| crystal | space group | case | method | remark | result | measured |
|---|---|---|---|---|---|---|
| triclinic C24H56BiI9N4 | P-1, #2 | - | PBEsol | doubtful: the cell isn't fully relaxed | effective mass of electrons 4.29 m_e | - |
| Co4PtRh3 | R3m | - | r2SCAN | - | average volume per atom 12.8 A^3/atom | - |
| tetragonal Ca2ZrTiO6 | P4/mmm, #123 | - | HSE06 | doubtful: it includes the strain energy of another functional's geometry | E_f -3.25 eV/atom | - |
| La3Pt2AuIn3 | P-62m | - | PBEsol | - | bulk modulus B 93 GPa | - |
| triclinic Cu2HgSiS2TeSe | P1, #1 | ε_biax = -4.5% in the (001) plane, all other strains zero | PET-OMAD-S (machine-learned potential) | - | energy relative to the unstrained structure 44.09 meV per atom; average of the two in-plane principal stresses (tension taken as positive) -7.917 GPa | - |
| monoclinic YScCu2Te4 | P2/m, #10 | - | WC | - | onset energy of strong light absorption (abs. coeff. 10/μm) 1.190 eV; spectral reflectance at 589 nm 37.80 %; refractive index at 589 nm 3.310; 589 nm extinction coefficient 1.646; refractive index at 193 nm 1.537; 193 nm extinction coefficient 2.003 | - |
| tetragonal tantalum phosphide | I41md, #109 | uniaxial strain ∥ [001]: +1% | LDA | - | energy relative to the unstrained structure 1.171 meV per atom; uniaxial stress (+ tensile, − compressive) 2.332 GPa | - |
| tetragonal NiFe | P4/nmm, #129 | - | PET-OMat-S (machine-learned potential) | - | average volume per atom 11.2 A^3/atom | NiFe (P4/mmm): volume 11.49 Å³/atom (diffraction) |
| hexagonal MgZrS2 | P63/mmc, #194 | - | PBEsol | - | E_f -1.59 eV/atom | - |
| CdHg3Mg4S2Se6 | Cm | -1% uniaxial strain along [010] | r2SCAN | - | effective mass of electrons 0.11 m_e | - |
| tetragonal RbCuFeTe2 | I-4m2, #119 | - | r2SCAN | not the ground state; doubtful: the run may have ended in a false, metastable or unconverged electronic or spin state | density of states within about 0.2 eV of the Fermi energy 0.557 states/eV per atom; spin polarization around the Fermi energy -98.56 %; maximum local spin moment 3.323 μ_B | - |
| orthorhombic Pb3Si2C3 | Fmm2, #42 | - | PBEsol | - | E_f 0.80 eV/atom | - |
| orthorhombic Fe5PdNi6 | Cmmm, #65 | - | PET-OMat-S (machine-learned potential) | - | E_f -0.05 eV/atom | - |
| PuAs | Fm-3m | - | LDA | - | bulk modulus B 90 GPa | bulk modulus 69 GPa |
| orthorhombic BaCu3O4 | Cmmm, #65 | uniaxial strain ∥ [001]: +2.25% | PBEsol | doubtful | maximum local spin moment 0.173 μ_B; energy relative to the unstrained structure 1.017 meV per atom | - |
| VAg4 | C2/m | - | PBEsol+DMFT | - | max. long-lived d moment (PM state) 3.309 μ_B; largest equal-time local magnetic moment of any d shell 3.498 μ_B | - |